Calculated properties

* ordered In0.5Al0.5GaS3 (Cm), under uniaxial strain of +0.75% in the [010] direction: PET-OMat-S (machine-learned potential) average volume per atom 20.9 Å³ per atom
* GeSb2Te4 (GST124) (R3m): rev-vdW-DF2 average volume per atom 31.2 Å³ per atom
* cinnabar-type cadmium telluride, +1.5% biaxial strain parallel to (0001): GGA-PBE average volume per atom 32.4 Å³ per atom; vs experiment: unstrained CdTe (F-43m): volume = 34.01 Å³/atom (diffraction)
* ordered Ba0.5Sr0.5O (R-3m), -4.5% biaxial strain parallel to (0001): GGA-PBE average volume per atom 18.6 Å³ per atom
* SnSiO4 (P2): rigid-ion Morse (force field) average volume per atom 14.8 Å³ per atom
* ScAlO3 (scandium aluminate) (R3c): DFT-LDA average volume per atom 9.4 Å³ per atom; vs experiment: ScAlO3 (Pnma): volume = 9.30 Å³/atom (diffraction)
* CsLaMoO5 (P4/nmm), at 9 GPa: GGA-PBEsol average volume per atom 15.6 Å³ per atom
* Ga2AlAs3 (I-4m2): GFN1-xTB (tight binding) average volume per atom 23.2 Å³ per atom
* ordered Ga0.75Al0.25N (P-43m), under uniaxial strain of -1% in the [111] direction: GGA-PBEsol average volume per atom 11.1 Å³ per atom
* PbSiO3 (lead metasilicate) (Pm-3m): PET-OMAD-S (machine-learned potential) average volume per atom 10.2 Å³ per atom; vs experiment: PbSiO3 (P2/c): volume = 14.79 Å³/atom (diffraction)
* SrFeO2 (P4/mmm), +0.8% biaxial strain parallel to (001): WC average volume per atom 13.1 Å³ per atom; vs experiment: unstrained SrFeO2 (P4/mmm): volume = 13.84 Å³/atom (diffraction)
* Ta2CrC3 (Immm), +1% biaxial strain parallel to (001): MACE-MPA-0 (machine-learned potential) average volume per atom 10.5 Å³ per atom